Simulation summary

Within HSE06, MoNb₂Zr (space group Cmmm) is found to have a density of states within about 0.4 eV of the Fermi level of 0.907 states/eV per atom.
In2Ge2Ga2Te3Se3 (space group Amm2) was studied in LDA, where its computed band gap equals 0.00 eV.
ilmenite-type MgGeO3 (space group R-3) (-3% uniaxial strain along [0001], other dimensions held) was studied in r2SCAN+D3(BJ), where its energy relative to the unstrained cell equals 8.966 meV/atom and its uniaxial stress, positive in tension equals -10.17 GPa.
K2NiF4-type VSr₂O₄ (+3% equibiaxial strain in (001), other strain components zero) was studied in r²SCAN, where its magnetic moment equals 0.14 μB per atom.
LaScO3 (space group P21/m) was studied in GW (G0W0 from r2SCAN), where its computed band gap equals 5.35 eV. Measurements on LaScO3 (Pnma) find a band gap of 6.0 eV (onset of optical conductivity).
Within PET-OMat-S (machine-learned potential), Mn₅Si (space group Cmmm) is found to have a volume of 11.0 Å³ per atom.
Within rVV10, Ga₂Tl₂STe₃ (space group P3m1) is found to have a volume of 32.7 Å³ per atom.
Al₂In₃PSb₄ (space group R3m) (+3% (0001) biaxial strain) was studied in r²SCAN, where its computed band gap equals 0.00 eV.
TaW2N3 (space group R32) was studied in optB88-vdW, where its density of states within about 0.2 eV of the Fermi level equals 0.487 states/eV per atom.
Ni₄BP (space group P4/mmm) was studied in SevenNet-l3i5 (machine-learned potential), where its formation energy equals -0.40 eV per atom.
Within PBEsol, MgCdZn3S5 (space group R3m) (+2% biaxial strain in the (0001) plane) is found to have a volume of 21.4 Å³ per atom.
Within PBEsol, stannite-type InCuZn₂S₄ is found to have a volume of 20.0 Å³ per atom.
Within MS-PBEl, Ni₃Co (space group R3̄m) is found to have a density of states within about 0.2 eV of the Fermi level of 0.990 states/eV per atom, a mean Fermi velocity of 3.674 10⁵ m/s, a spin polarisation near the Fermi level of -69.52 % and a largest spin moment on one atom of 1.816 μB. Measurements on Ni3Co (Fm-3m) find an ordered moment of 1.9 μB (for Co, neutron diffraction).
Within PBEsol, Al₆ZrY (space group P6̄m2) (remark: without LO-TO splitting) is found to have a highest zone-center phonon of 337 cm⁻¹.
Within MACE-MPA-0 (machine-learned potential), Ga₃NAs₂ (space group P3m1) (+1.2% (101̄0) biaxial strain) is found to have a volume of 19.8 Å³ per atom.
Within r2SCAN+rVV10, PbAg₂SrCl₆ (space group R3̄) (uniaxial [11̄00] strain of -1.5%) is found to have a computed smallest direct gap of 3.886 eV.